InS (space group P63/mmc, #194), at 2 GPa | PET-OMat-S+D3(BJ) (machine-learned potential) | elastic stiffness constant C44 14.38 GPa
Ce2LuO6Y (space group P3m1, #156) | DFT (PBEsol) | magnetization M 0.20 Bohr magnetons per atom
Mo2Se8TaW (space group Pmm2, #25), biaxial ε∥ = +2%, (010) plane | GFN1-xTB (tight binding) | density of states N(E) averaged over approximately EF ± 0.4 eV 0.306 states/eV per atom | E_strained − E_unstrained 8.122 meV per atom | mean in-plane stress (negative in compression) 3.290 GPa
CuLaO2 (space group P3m1, #156) | SevenNet-0 (machine-learned potential) (remark: doubtful) | cell volume per atom 17.0 Å3/atom [experiment: CuLaO2 (R-3m): volume 18.10 Å³/atom (diffraction)]
Co3Pd2 (space group I4/mmm, #139), (100)-layered antiferromagnetic order | DFT (LDA) | density of states N(E) averaged over approximately EF ± 0.4 eV 1.745 states/eV per atom | largest local magnetic moment (spin contribution) 1.812 μ_B
CuS3Ta (space group Pnma, #62), biaxial ε∥ = +1%, (001) plane | DFT (r2SCAN) | cell volume per atom 20.1 Å3/atom [experiment: unstrained CuS3Ta (Pnma): volume 19.80 Å³/atom (diffraction)]
Mg2ZnO3 (space group P-3m1), -0.8% biaxial strain in the (0001) plane | PET-OMat-S (machine-learned potential) | cell volume per atom 9.7 Å3/atom
GeSiV (space group I4mm, #107) | PET-OMat-S (machine-learned potential) | formation energy -0.22 eV atom⁻¹
rock-salt ZnS (space group Fm-3m) | DFT (r2SCAN) | energy relative to the P63mc (form 1) phase 313.8 meV per atom
HfSTe, isolated sheet | DFT (PBE) (remark: doubtful) | work function Φ 4.58 eV
MgTiGeO5 (space group Amm2), +4.5% biaxial strain in the (100) plane | DFT (PBEsol) | maximum first-shell Mg–neighbour separation r_max 2.229 Å | strain along the (100) plane normal -2.793 %
ordered ScAl0.5Ga0.5O3 (space group R-3, #148), at 15 GPa | PET-OMAD-S (machine-learned potential) | cell volume per atom 9.4 Å3/atom
BaPbZrHfO6 (space group Pmmm) | DFT (r2SCAN) | calculated minimum direct energy gap 4.219 eV
Hf3MoSi4 (space group Pm, #6) | SCAN | magnetization M 0.10 Bohr magnetons per atom
Al6AuGd2Si4 (space group R-3m, #166) | PBE+U | largest local magnetic moment (spin contribution) 6.930 μ_B
O6PbSnSr2 (space group C2/m, #12) | GW (G0W0 from PBE) | calculated minimum direct energy gap 1.622 eV
Ag3Au3Sn2 (space group Pm, #6) | DFT (PBEsol) | formation energy -0.09 eV atom⁻¹
Hg2Zn2S3Se (space group P3m1) | PW91 (remark: doubtful: it includes the strain energy of another functional's geometry) | formation energy -0.46 eV atom⁻¹
Cd2Sb2Te5 (space group P-3m1), +2.25% uniaxial strain along [11-20] | PET-OMat-S+D3(BJ) (machine-learned potential) | cell volume per atom 29.6 Å3/atom
demicheleite-(Cl) (BiSCl) (space group Pnma), at 1.5 GPa | PBE+D3(BJ) | calculated bandgap energy 1.69 eV [experiment: BiSCl (Pnma) at ambient pressure: band gap 1.89 eV (experimental value quoted from Springer Materials)]
As6In7P (space group R3m, #160) | DFT (PBE) | density ρ 5.228 g cm⁻³ | mean NN distance 2.656 Å | a 4.353 Å | c-axis length 74.58 Å | mean distance between the indium site and the 4 closest atoms 2.665 Å
Cu2FeGeS4 (space group Fmm2, #42), [010], [001] shear strain component = +4.5% | DFT (PBE) | magnetization M 0.00 Bohr magnetons per atom
Co3Cu2Ni3 (space group Pmm2, #25), biaxial ε∥ = +2%, (100) plane | DFT (PBEsol) (remark: doubtful) | E_strained − E_unstrained 10.32 meV per atom
ordered In0.25Al0.75As0.75Sb0.25 (space group Ima2, #46) | SevenNet-0 (machine-learned potential) | Hill shear modulus 22.86 GPa | Young's modulus (Voigt–Reuss–Hill average) 60.22 GPa | Poisson's ratio (Voigt–Reuss–Hill average) 0.317 | hardness (Vickers, empirical estimate) 3.452 GPa | speed of sound (longitudinal, polycrystalline) 4.483 km s⁻¹ | S-wave velocity of the polycrystalline material 2.319 km s⁻¹
ordered AlAs0.5Sb0.5 (space group R3m, #160), under uniaxial strain of +3% in the [11-20] direction | DFT (LDA) | cell volume per atom 25.9 Å3/atom
ordered HfW0.5Mo1.5N3 (space group P3m1, #156), at 1.5 GPa | DFT (r2SCAN) | density of states N(E) averaged over approximately EF ± 0.4 eV 0.384 states/eV per atom
CaMgH4 (space group P21/m) | HSE06@PBE | calculated minimum direct energy gap 4.266 eV
Zr4VCr2N7 (space group C2/m) | PW91 | magnetization M 0.52 Bohr magnetons per atom
S4Se2Sn3 (space group P3m1, #156), biaxial ε∥ = +3.6%, (0001) plane | HSE06@PBE | calculated bandgap energy 1.14 eV
VMoSSe3 (space group P3m1) | PBE+D3(BJ) | cell volume per atom 18.8 Å3/atom
MoVS2Se2 (space group P3m1) | DFT (r2SCAN) | magnetization M 0.15 Bohr magnetons per atom
BaFeH6Mg (space group F-43m, #216) | DFT (PBEsol) | cell volume per atom 10.5 Å3/atom